Computed values

1. Y3Ir2Au intermetallic (P4/mmm, no. 123): WC theoretical energy gap 0.00 eV
2. Ag2ZnSiS2Se2 (Fmm2, no. 42): HSE12 theoretical energy gap 1.90 eV
3. molybdenum germanide Mo2Ge3 (I4/mmm, no. 139): HSE06 theoretical energy gap 0.00 eV
4. indium gallium antimonide In4Ga3Sb7 (R3m, no. 160): HISS theoretical energy gap 0.37 eV
5. cadmium hafnium nitride CdHfN2 (R-3m, no. 166): N12-SX theoretical energy gap 2.79 eV
6. ordered SrMo0.5W0.5O3 (P-1, no. 2): vdW-DF3-opt1 theoretical energy gap 0.00 eV
7. RuAl2 intermetallic (Fm-3m, no. 225): r²SCAN theoretical energy gap 0.00 eV [measured: RuAl2 (Fddd): band gap = 0.3 eV (polycrystal, 95% dense, Arrhenius fit of resistivity above 500 K)]
8. MgZnTe2 (P-4m2), +1.5% biaxial strain in the (100) plane: LDA (VWN) theoretical energy gap 1.21 eV
9. iridarsenite (iridium diarsenide): evGW0@r2SCAN theoretical energy gap 1.26 eV [measured: optical gap = 1.0 eV (298 K, approximate)]
10. Cu3Au3Ga2 intermetallic (Fmmm, no. 69): HSE06 (remark: doubtful: it relaxed to a cell whose proportions differ from the given one's by over 8%) theoretical energy gap 0.00 eV
11. Nb10SnPb intermetallic (C2/m, no. 12): r2SCAN+rVV10+SOC theoretical energy gap 0.00 eV
12. ilmenite-type calcium stannate: PBEsol theoretical energy gap 3.08 eV [measured: band gap = 4.4 eV (powder, optical absorption)]
13. ordered Ga0.5Al0.5BN2 (Pm, no. 6): PBEsol theoretical energy gap 3.80 eV
14. Be5CdTe6 (P31m): M05-2X theoretical energy gap 5.08 eV
15. TiAgCu4 (F-43m): HSE12 theoretical energy gap 0.00 eV
16. Au3Cu5 intermetallic (Cmmm, no. 65), under 9 GPa pressure: PBEsol+D3 theoretical energy gap 0.00 eV